Calculations on Al2PSb [R3m] (-0.5% biaxial strain in the (10-10) plane) with GLLB-SC yield a calculated smallest direct gap of 1.248 eV.

With PBE0+D3(BJ)-ATM, we obtain for Ba2InNbO6 (barium indium niobate) [#123] a calculated smallest direct gap of 3.484 eV.

With PBE, we obtain for CdGeNBi [#156] (at 2 GPa) a lattice constant a of 3.977 Å, a lattice constant c of 6.816 Å, a density of 7.258 g/cm³, a mean distance to the nearest neighbour of 2.192 Å and a mean distance from the Bi site to its 4 nearest neighbours of 2.800 Å.

Calculations on Pd3Pt3Sb2 [#119] with revTPSS (remark: doubtful) yield a density of states within about 0.2 eV of the Fermi level of 0.177 states/eV per atom.

Calculations on AlGa5P3As3 [#6] with PBE yield a lattice constant a of 5.614 Å, a lattice constant b of 3.979 Å, a lattice constant c of 11.94 Å, a density of 4.318 g/cm³, a mean distance to the nearest neighbour of 2.408 Å and a β of the conventional cell of 90.00 °.

With PBEsol, we obtain for Ga2InAlO6 [#146] a calculated smallest direct gap of 2.897 eV.

Calculations on Bi3Ga2In [#156] (+0.75% biaxial strain in the (10-10) plane) with PET-OMAD-S (machine-learned potential) yield an energy relative to the unstrained cell of 0.649 meV/atom and a mean in-plane stress, positive in tension of 0.438 GPa.

Calculations on BaCl2 (barium chloride) [#62] (-2.25% biaxial strain in the (100) plane) with LDA yield a hole mass (harmonic mean over directions) of 1.149 m_e.

With PET-OMat-S (machine-learned potential), we obtain for FeCo [#13] a volume of 11.4 Å³ per atom. When FeCo (Pm-3m) is measured, the volume is 11.66 Å³/atom (diffraction).

With PBEsol, we obtain for FeSi-type osmium monosilicide (remark: without LO-TO splitting) a highest zone-center phonon of 478 cm⁻¹.

Calculations on Mo2SeTe3 [P3m1] (+2.4% biaxial strain in the (0001) plane) with rev-vdW-DF2 yield an energy relative to the unstrained cell of 13.13 meV/atom and a mean in-plane stress, positive in tension of 3.603 GPa.

Calculations on VHfSe4 [#7] (+1.5% biaxial strain in the (001) plane, other dimensions held) with LDA yield a magnetic moment of 0.17 μB per atom.

With PBEsol, we obtain for Si4GeC3 [#215] a lattice constant a of 4.664 Å, a density of 3.616 g/cm³, a mean distance to the nearest neighbour of 1.995 Å, a shortest distance from Si to its first shell of neighbours of 1.964 Å and a longest distance from Si to its first shell of neighbours of 2.211 Å.

Calculations on AuPd [#166] (+0.8% biaxial strain in the (0001) plane) with PBEsol (remark: without LO-TO splitting) yield a highest zone-center phonon of 201 cm⁻¹.

Calculations on Al4NiCo3 [#146] (-1.5% uniaxial strain along [11-20]) with PBE yield a density of states within about 0.2 eV of the Fermi level of 0.762 states/eV per atom, an energy relative to the unstrained cell of 1.549 meV/atom and a uniaxial stress, positive in tension of -2.664 GPa.

Calculations on wurtzite AlN [P63mc] (+1% biaxial strain in the (0001) plane, other dimensions held) with PBEsol yield an energy relative to the unstrained cell of 3.190 meV/atom and a mean in-plane stress, positive in tension of 4.965 GPa.

With r²SCAN, we obtain for cristobalite-type boron phosphate [#82] an electron effective mass of 0.56 electron masses.

Calculations on Ga2Ag3Fe3 [#47] (+1.12% shear strain between [010] and [001]) with PBE yield a mean distance to the nearest neighbour of 2.658 Å, a shortest distance from Ga to its first shell of neighbours of 2.598 Å and a longest distance from Ga to its first shell of neighbours of 2.930 Å.

With PET-OMat-S (machine-learned potential), we obtain for Ni2IrRuSi8 [#123] a shear modulus (Hill average) of 44.67 GPa, a Young's modulus (Hill average) of 122.2 GPa, an elastic constant C11 of 188.8 GPa, an elastic constant C12 of 129.5 GPa, an elastic constant C13 of 134.1 GPa and an elastic constant C33 of 209.0 GPa.

Calculations on B2 AgSc [#221] with PBEsol yield a bulk modulus of 92 GPa.

With PBEsol, we obtain for SrCu2Ge2 [I4/mmm] a density of 6.633 g/cm³, a mean distance to the nearest neighbour of 2.609 Å, a lattice constant a of 4.219 Å, a lattice constant c of 10.12 Å and a mean distance from the Sr site to its 16 nearest neighbours of 3.272 Å. In the lab, SrCu2Ge2 (I4/mmm) shows a = 4.28, c = 10.31 Å.

With RPBE, we obtain for ZnAgCu2 [#225] a density of states within about 0.2 eV of the Fermi level of 0.297 states/eV per atom and a mean Fermi velocity of 12.19 10⁵ m/s.

With r2SCAN+D3(BJ)-ATM, we obtain for TiO2 (titanium dioxide) [#227] a volume of 24.1 Å³ per atom. Experiment gives TiO2 (P42/mnm) a volume of 10.40 Å³/atom (diffraction).

Calculations on Si2Ni [Fm-3m] with MACE-MPA-0 (machine-learned potential) yield a formation energy of -0.35 eV per atom. Measurements on Si2Ni (Fm-3m) find a formation enthalpy of -94.2 kJ/mol (298 K).

Calculations on HfMgP2 [#166] with PBE yield a lowest optical phonon at the zone centre (negative if imaginary) of 133.3 cm⁻¹.

With PBEsol, we obtain for GeSb2Se4 [#166] (+1.12% shear strain between [11-20] and [0001]) a mean distance to the nearest neighbour of 2.748 Å, a shortest distance from Sb to its first shell of neighbours of 2.798 Å and a longest distance from Sb to its first shell of neighbours of 2.812 Å.

With PET-OMat-S (machine-learned potential), we obtain for Hg4MgSe5 [#119] a lowest optical phonon at the zone centre (negative if imaginary) of 22.07 cm⁻¹.

Calculations on SnTi2Ba3O9 [#65] (-1% biaxial strain in the (001) plane) with r²SCAN yield an electron effective mass of 1.97 electron masses.

With PBE0@PBE, we obtain for Au2ClBr [#109] a calculated smallest direct gap of 3.673 eV.

With LDA, we obtain for Zn2Br3I [#187] a formation energy of -0.77 eV per atom.

With r²SCAN, we obtain for TiTaW6 [Pmmm] (+1.6% biaxial strain in the (001) plane) a lattice constant a of 3.233 Å, a lattice constant b of 6.452 Å, a lattice constant c of 6.307 Å, a density of 16.81 g/cm³, a mean distance to the nearest neighbour of 2.766 Å and a shortest distance from W to its first shell of neighbours of 2.756 Å.

With rSCAN, we obtain for Hf6TaC7 [C2/m] a density of states within about 0.4 eV of the Fermi level of 0.156 states/eV per atom.